| Crystal | Space group | System | experiment | Method | Remark | Result |
|---|---|---|---|---|---|---|
| Zr4CoIr3Sb4 | P-43m | - | - | MACE-MPA-0 (machine-learned potential) | - | average volume per atom 20.6 Å³/atom |
| tetragonal BaTiO3 | No. 99 | biaxial ε_∥ = +1%, (110) plane | unstrained BaTiO3 (P4mm): highest zone-centre phonon = 515 cm⁻¹ (single crystal, Raman) | MACE-MPA-0+D3(BJ) (machine-learned potential) | without LO-TO splitting | maximum zone-center phonon frequency (no LO-TO splitting) 534 cm-1 |
| CaZn2P2 | No. 164 | biaxial ε_∥ = -1.5%, (10-10) plane | - | MACE-MPA-0+D3(BJ) (machine-learned potential) | - | lowest zone-center optical phonon frequency (negative if imaginary) 100.5 cm-1 |
| Mg2Zn4S5Se | No. 156 | - | - | GGA-PBE | - | CBM effective mass 0.18 m₀ |
| zincblende GaN | - | under 4.5 GPa pressure | GaN (zincblende, F-43m) at ambient pressure: band gap = 3.3 eV (low temperature) | GW (G0W0@PBE) | - | calculated direct band gap 2.654 eV |
| ZnTe | - | - | band gap = 2.26 eV (bulk) | r²SCAN | - | calculated direct band gap 1.848 eV |
| Mn2Fe5Pt | No. 38 | - | - | PET-OMat-S (machine-learned potential) | - | G_H 63.22 GPa; Hill-averaged Young's modulus 169.4 GPa |
| MoReSe4 | - | nanosheet, at the lattice parameters of MoReS4 | - | DFT-LDA | - | density of states within about 0.2 eV of the Fermi energy 0.371 states/eV per atom |
| Pb2Si | No. 44 | +0.75% [100] uniaxial strain | - | DFT-LDA | - | average volume per atom 32.7 Å³/atom |
| LiAu2 | P-3m1 | +3.6% biaxial strain in the (0001) plane | - | GGA-PBEsol | - | lowest zone-center optical phonon frequency (negative if imaginary) 41.24 cm-1 |
| Ca2ZrTiO6 | No. 123 | at the lattice parameters of Pb2ZrTiO6 | - | PBE0 | - | calculated bandgap 4.64 eV |
| Pd3TeSe5 | No. 156 | - | - | r²SCAN+rVV10 | - | density of states within about 0.2 eV of the Fermi energy 0.410 states/eV per atom |
| GeSiC2 | R3m | - | - | PET-OMAD-S (machine-learned potential) | - | average volume per atom 11.5 Å³/atom |
| PbSi2C3 | No. 44 | +2.4% uniaxial deformation along [010], cell otherwise fixed | - | PBE0@PBE | - | calculated bandgap 1.89 eV |
| LaAlH6 | No. 166 | - | a = 6.527, c = 6.321 Å (powder, diffraction refinement) | GGA-PBEsol | - | a-axis length 6.435 angstrom; cell parameter along the c axis 6.248 angstrom; crystal density 3.823 g/cc; mean nearest-neighbour (NN) spacing 1.817 angstrom; d_min(La–first shell) 2.389 angstrom; maximum first-shell bond length around lanthanum 2.406 angstrom |
| InGa5N6 | No. 8 | biaxial ε_∥ = +1%, (001) plane | - | PBE0@PBE | - | calculated direct band gap 3.034 eV |
| AlBN2 | No. 12 | - | - | rev-vdW-DF2 | - | calculated bandgap 2.95 eV |
| HfTaSi2 | No. 123 | - | - | GGA-PBEsol | - | elastic modulus C13 41.09 GPa; elastic modulus C33 367.6 GPa; elastic modulus C44 26.88 GPa; VRH Poisson's ratio 0.323; isotropic aggregate V_P 4.808 km s⁻¹; aggregate shear-wave velocity V_S 2.459 km s⁻¹ |
| TaMo3S7Te | No. 8 | - | - | r²SCAN+D3(BJ) | - | average volume per atom 19.2 Å³/atom |
| Sc2NbVAl4Sb4 | No. 21 | biaxial ε_∥ = -0.8%, (010) plane | - | GGA-PBEsol | - | maximum first-shell bond length around aluminum 3.564 angstrom; out-of-plane strain normal to (010) 0.316 % |
| ordered In0.2Ga0.8As | No. 119 | biaxial ε_∥ = -3%, (110) plane | - | GFN1-xTB (tight binding) | - | energy relative to the unstrained structure 12.06 meV/atom; average in-plane stress (tensile positive) -2.780 GPa |
| ordered Mg0.25Zn0.75O | No. 215 | - | - | GGA-PBE | - | average volume per atom 12.3 Å³/atom |
| ReO3-type WO3 | - | - | WO3 (P21/c): bulk modulus = 27 GPa | GGA-PBEsol | - | incompressibility 250 GPa |
| ordered ZrSe1.5S0.5 | No. 8 | biaxial ε_∥ = -0.5%, (100) plane | - | PET-OMat-S+D3(BJ) (machine-learned potential) | - | average volume per atom 23.6 Å³/atom |